Computed values

hcp Ag in P63/mmc, -3.6% biaxial strain in the (0001) plane, other dimensions held
functional: DFT-PBEsol
N(E) within ~0.2 eV of E_F: 0.287 states/eV per atom
average electron speed at the Fermi level: 13.28 10⁵ m/s

TiTa2Nb2N5 in R3m, at 8 GPa
functional: revPBE
N(E) within ~0.2 eV of E_F: 0.443 states/eV per atom

WMo3 in P2/m, +2.4% uniaxial strain along [001], other dimensions held
functional: DFT-PBEsol
N(E) within ~0.2 eV of E_F: 0.576 states/eV per atom
average electron speed at the Fermi level: 7.009 10⁵ m/s
uniaxial stress (tension positive): 10.58 GPa

CaYAl8 in Cmmm, -1.2% uniaxial strain along [010]
functional: DFT (r2SCAN)
N(E) within ~0.2 eV of E_F: 0.539 states/eV per atom

TiMoRu₆ in P-6m2
functional: SCAN
N(E) within ~0.2 eV of E_F: 1.207 states/eV per atom

SrCaCu₂Se₄ in P4/mmm
functional: LAK
N(E) within ~0.2 eV of E_F: 0.273 states/eV per atom

austenite (iron)
functional: DFT (LDA)
remark: not the ground state
N(E) within ~0.2 eV of E_F: 1.539 states/eV per atom
average electron speed at the Fermi level: 3.935 10⁵ m/s
highest spin magnetic moment among all atomic sites: 0.000 μB
expt.: ordered moment = 0.7 μB (γ, for Fe, neutron diffraction)

rock-salt lanthanum monotelluride in Fm-3m
functional: DFT (r2SCAN)
N(E) within ~0.2 eV of E_F: 0.685 states/eV per atom
average electron speed at the Fermi level: 6.584 10⁵ m/s
Hill-averaged shear modulus G_H: 23.02 GPa
Young's modulus E in the Hill approximation: 60.98 GPa
elastic constant C11: 144.7 GPa
elastic constant C12: 14.59 GPa

Cr₂WMoN₄ in Pmm2, under biaxial strain of +0.75% in the (001) plane
functional: DFT (r2SCAN)
N(E) within ~0.2 eV of E_F: 0.422 states/eV per atom
spin polarization near E_F: 68.64 %
highest spin magnetic moment among all atomic sites: 2.303 μB

CoFe in Cmmm, +1% strain along the [001] axis, no transverse cell relaxation
functional: SCAN
N(E) within ~0.2 eV of E_F: 0.482 states/eV per atom
average electron speed at the Fermi level: 5.727 10⁵ m/s
spin polarization near E_F: -43.40 %
highest spin magnetic moment among all atomic sites: 2.790 μB
strain energy: 0.659 meV atom⁻¹
uniaxial stress (tension positive): 3.703 GPa
expt.: unstrained CoFe (Pm-3m): ordered moment = 2.9 μB (for Fe)

HfVO₄ in R-3m
functional: AM05
N(E) within ~0.2 eV of E_F: 0.490 states/eV per atom
spin polarization near E_F: 100 %
highest spin magnetic moment among all atomic sites: 1.057 μB

CuSnO2 in P4mm, -2.4% biaxial strain in the (001) plane
functional: rev-vdW-DF2
remark: doubtful
N(E) within ~0.2 eV of E_F: 0.241 states/eV per atom

AgNi₂Sb in R-3m, at p = 4.5 GPa
functional: DFT (r2SCAN)
N(E) within ~0.2 eV of E_F: 0.478 states/eV per atom

NiFeSe₂ in P-4m2
functional: rev-vdW-DF2
remark: not the ground state
N(E) within ~0.2 eV of E_F: 0.877 states/eV per atom
average electron speed at the Fermi level: 2.461 10⁵ m/s
spin polarization near E_F: 49.28 %
highest spin magnetic moment among all atomic sites: 1.341 μB

CoPt in Pmma
functional: rSCAN
N(E) within ~0.2 eV of E_F: 0.791 states/eV per atom
average electron speed at the Fermi level: 3.580 10⁵ m/s
spin polarization near E_F: -65.06 %
highest spin magnetic moment among all atomic sites: 2.140 μB
expt.: CoPt (P4/mmm): ordered moment = 1.7 μB (for Co, on a powder)

In₂GaNAs₂ in P3m1
functional: DFT (LDA)
N(E) within ~0.2 eV of E_F: 0.176 states/eV per atom

In₂Al₅ in R-3m, +2.4% strain along the [11-20] axis, no transverse cell relaxation
functional: DFT-PBE
N(E) within ~0.2 eV of E_F: 0.453 states/eV per atom
strain energy: 2.611 meV atom⁻¹
uniaxial stress (tension positive): 1.722 GPa

tantalum monocarbide (TaC) in P-6m2, fixed TaN cell
functional: PBE+SOC
N(E) within ~0.2 eV of E_F: 0.709 states/eV per atom
average electron speed at the Fermi level: 4.126 10⁵ m/s

MoPd₂NiGe₂ in P-4m2, under biaxial strain of -2.4% in the (100) plane
functional: DFT (LDA)
remark: doubtful: the cells may differ in a second way, such as a distortion that only some of them made, so their differences needn't come from the stated change
N(E) within ~0.2 eV of E_F: 1.031 states/eV per atom

SnSiTe in P4/nmm, under biaxial strain of +2.4% in the (001) plane
functional: DFT (LDA)
N(E) within ~0.2 eV of E_F: 0.440 states/eV per atom

AgPd₂Ge in Fm-3m
functional: DFT-PBEsol
N(E) within ~0.2 eV of E_F: 0.494 states/eV per atom
average electron speed at the Fermi level: 6.985 10⁵ m/s

antifluorite magnesium stannide in Fm-3m
functional: vdW-DF-cx
N(E) within ~0.2 eV of E_F: 0.059 states/eV per atom

PdPtSn₈ in C222, uniaxially strained by -1.5% along [100]
functional: DFT (r2SCAN)
N(E) within ~0.2 eV of E_F: 0.352 states/eV per atom
strain energy: 1.444 meV atom⁻¹
uniaxial stress (tension positive): -1.219 GPa

copper (Cu)
functional: DFT-PBEsol
N(E) within ~0.2 eV of E_F: 0.298 states/eV per atom
average electron speed at the Fermi level: 10.94 10⁵ m/s
Hill-averaged shear modulus G_H: 58.55 GPa
Young's modulus E in the Hill approximation: 157.2 GPa
elastic constant C11: 205.7 GPa
elastic constant C12: 145.9 GPa
expt.: shear modulus = 48 GPa (fcc), Young's modulus = 125 GPa (fcc, 298 K), C11 = 168.4 GPa (single crystal, 300 K, adiabatic), C12 = 125 GPa (fcc)

TlAlBi₂ in P4/mmm
functional: DFT-PBEsol
remark: doubtful: the k-mesh, or the interpolation on it, may be too coarse
N(E) within ~0.2 eV of E_F: 0.445 states/eV per atom
average electron speed at the Fermi level: 6.556 10⁵ m/s

RuIr in R-3m, +1.2% shear strain between [0001] and [1-100]
functional: DFT-PBEsol
N(E) within ~0.2 eV of E_F: 0.892 states/eV per atom
average electron speed at the Fermi level: 7.031 10⁵ m/s
strain energy: 1.420 meV atom⁻¹
shear stress: 2.751 GPa

VOS in Cmmm
functional: DFT-PBEsol
N(E) within ~0.2 eV of E_F: 0.539 states/eV per atom
spin polarization near E_F: 38.04 %
highest spin magnetic moment among all atomic sites: 1.195 μB

TiMoSeTe3, sheet, on the lattice of WMoSeTe3
functional: DFT-PBE
N(E) within ~0.2 eV of E_F: 0.700 states/eV per atom

AsNi₂SbO₆ in R3m, fixed AsMn₂SbO₆ cell
functional: DFT-PBE
remark: doubtful
N(E) within ~0.2 eV of E_F: 0.222 states/eV per atom
spin polarization near E_F: -72.02 %
highest spin magnetic moment among all atomic sites: 1.393 μB

Pt3Co2Ni in Cmmm
functional: revPBE
N(E) within ~0.2 eV of E_F: 1.057 states/eV per atom
spin polarization near E_F: -57.26 %
highest spin magnetic moment among all atomic sites: 1.886 μB

CdZnO2 in P4/nmm, on the lattice of SnZnO2
functional: DFT (LDA)
N(E) within ~0.2 eV of E_F: 0.278 states/eV per atom

ScCuMn2S4 in P4/mmm
functional: SCAN
N(E) within ~0.2 eV of E_F: 0.210 states/eV per atom
spin polarization near E_F: -26.31 %
highest spin magnetic moment among all atomic sites: 3.842 μB